InB2P2As [P3m1] by PBEsol => formation enthalpy 0.12 eV atom⁻¹
2H-SnS2 [P-3m1, #164] by GW (G₀W₀@PBE) => computed smallest direct gap 2.449 eV [observed: smallest direct gap = 2.88 eV (CdI2 type (C6), direct transition, optical absorption)]
AlB2-type YB2 [P6/mmm], at 12 GPa by PBEsol => elastic stiffness c13 123.3 GPa, elastic stiffness c33 418.1 GPa, elastic stiffness c44 202.2 GPa, Hill-averaged Poisson ratio 0.167, aggregate compressional wave velocity V_P 9.138 km s⁻¹, aggregate shear-wave velocity V_S 5.778 km s⁻¹
wurtzite BP [P63mc, #186], +1.6% biaxial strain parallel to (11-20) by PBE => electron effective mass 0.35 m₀ [observed: unstrained BP (zincblende, F-43m): electron mass = 0.67 m_e (300 K)]
tetragonal RbN3 [P4/mmm, #123] by r2SCAN+D3(BJ) => computed smallest direct gap 4.239 eV
trigonal TiSiC2 [P3m1, #156] by LDA (remark: doubtful) => electron effective mass 0.24 m₀
hexagonal Ni3O [P6322, #182] by PBE => density of states N(E) averaged over approximately E_F ± 0.2 eV 1.305 states/eV per atom, DOS spin polarization near E_F -56.70 %, largest atomic spin magnetic moment 0.775 μB
LiNO3 [R-3c] by PBEsol => density 2.424 g/cc, mean distance to the closest neighbouring atom 1.435 Å, a-axis lattice constant 4.688 Å, unit-cell edge length c 14.89 Å, mean bond length between the Li site and its 6 nearest neighbours 2.132 Å [observed: density = 2310 kg/m³ (solid near melting temperature), a = 4.692, c = 15.215 Å (single crystal, single-crystal X-ray diffraction)]
ferroelectric NaNO2, +1.5% shear, axes [010] and [100] by r2SCAN (remark: doubtful) => distance from sodium to the closest atom in its first coordination shell 2.421 Å
stishovite (SiO2) by PET-OMAD-S (machine-learned potential) => θ_D^el 1147 K [observed: Debye temperature = 1217 K (stishovite, 298 K, from elastic constants, from room-temperature elastic moduli)]
cubic TiNi2B [Fm-3m, #225] by RPBE => mean atomic volume 10.9 Å3/atom
cubic Au2S [Pn-3m, #224] by HSE06+D3(BJ) => computed band gap 2.94 eV